Calculated properties

HSE06 hybrid DFT run on MgTe₂ (Pnnm) finished: theoretical lowest direct bandgap = 1.41 eV
HSE06 hybrid DFT run on RuN₂O₂F₄ (C2/m) finished: theoretical lowest direct bandgap = 0.26 eV
r2SCAN, quasi-harmonic to first order run on Cu₁₃Cd₂Sn₃ (I4̄m2) finished: α_V/3 at 300 K (r2SCAN) = 20.2 10⁻⁶/K, average Grüneisen parameter at 300 K (r2SCAN) = 2.54, α_V B_T (300 K, r²SCAN) = 7.15 MPa/K
r2SCAN meta-GGA run on Ca₃LaSi₄ (Pmm2) finished: magnetic moment = 0.0 Bohr magnetons per atom
r2SCAN, for the best-conducting or the mean polarisation run on Sr₄Ta₃VO₁₂ (C2/m) (remark: above a zero of ε1 at 0.75 eV that is too damped to count) finished: lowest plasmon resonance energy (max-conductivity or avg. polarization) = 13.04 eV
r2SCAN meta-GGA run on Mg₃Cd₅SbN (P3m1) finished: magnetic moment = 0.0 Bohr magnetons per atom
r2SCAN+rVV10 run on MgHgCd₂S₄ (I4̄2m) finished: magnetic moment = 0.0 Bohr magnetons per atom
GGA-PBEsol run on CrTaN2 (P63/mmc), (21-30) surface finished: work function = 4.3 eV
HSEsol run on MgBe₂As₂ (P3̄m1) finished: theoretical lowest direct bandgap = 3.21 eV, theoretical electronic band gap E_g with SOC included = 0.82 eV, density = 4.10 g/cm^3, energy relative to competing phases = -59 meV atom⁻¹
r2SCAN meta-GGA run on Ta₂VB₃O₁₂ (I4₁/amd) finished: magnetic moment = 0.0 Bohr magnetons per atom
r2SCAN, at 300 K with vibrations run on Pd₁₆Se₇ (I4̄3m) finished: equilibrium volume at 300 K (r2SCAN + phonons) = 17.43 A^3/atom
r2SCAN meta-GGA run on BaCu₂Se₂ (I4/mmm) finished: magnetic moment = 0.0 Bohr magnetons per atom
r2SCAN+rVV10 run on In₅S₅Br (Pmn2₁) finished: atomic volume = 24 A^3/atom [experimental value: volume = 23.90 Å³/atom (diffraction)]
r2SCAN+rVV10 run on ZnInAlS₄ (Imma) finished: density = 4.07 g/cm^3, energy relative to competing phases = 26 meV atom⁻¹, cohesion energy = 3.91 eV atom⁻¹
r2SCAN meta-GGA run on Si₂₆BC₂₄N (Pm) finished: density = 3.21 g/cm^3, energy relative to competing phases = 32 meV atom⁻¹, cohesion energy = 6.36 eV atom⁻¹, DOS(E_F) = 0.02 per eV per atom
DD-RSH-CAM with spin-orbit coupling run on IrBO₃ (R3̄c) finished: theoretical DD-RSH-CAM minimum direct gap minus fundamental gap = 0.00 eV
r2SCAN+rVV10 run on CsRb₂TlNd₄Te₈ (C2/m) finished: density = 5.63 g/cm^3, energy relative to competing phases = 9 meV atom⁻¹
r2SCAN's bands fitted to HSE06's (with spin-orbit coupling) run on stannite Cu₂HgSiTe₄ (I4̄2m), temperature: 600, bands: hse06, carriers: electrons, doping: 19 finished: E_g of the adopted band structure in HSE06 with spin-orbit interaction = 0.68 eV
r2SCAN meta-GGA run on Ga3SeS2 (C2/m), carriers: electrons, per-atom: 0.05 finished: SC transition temperature (r2SCAN, electron-doped, 0.05 e⁻/atom) = 8.0 K, superconducting T_c from an anisotropic r2SCAN calculation with 0.05 extra electrons/atom = 8.4 K, EPC constant λ at an n-type doping level of 0.05 electrons/atom (r2SCAN) = 1.02, logarithmic average phonon frequency ω_log at a doping of 0.05 electrons per atom in r2SCAN = 9.4 meV
HSE06 hybrid DFT run on LiAgTiO₃ (C2/m) (remark: without LO-TO splitting) finished: highest optical phonon frequency at Γ = 752 cm⁻¹
HSE06, with r2SCAN's spin-orbit correction run on Li₃Ag₃PbBr₈ (R3̄m), wavelength: 266, thickness: 1200, diameter: 40, bias: 3, gap: HSE06, bands: semilocal finished: theoretical absorber energy bandgap (E_g) in the photodiode = 3.44 eV
r2SCAN+U run on Ag₂Zn₂Fe(PO₄)₃ (C2/c) finished: density = 5.16 g/cm^3, energy relative to competing phases = 11 meV atom⁻¹
r2SCAN meta-GGA run on Mg₂GaTi₉N₁₂ (P3̄m1) finished: atomic volume = 10 A^3/atom
r2SCAN meta-GGA run on HoBO3 (R-3c) finished: density = 6.37 g/cm^3, energy relative to competing phases = 38 meV atom⁻¹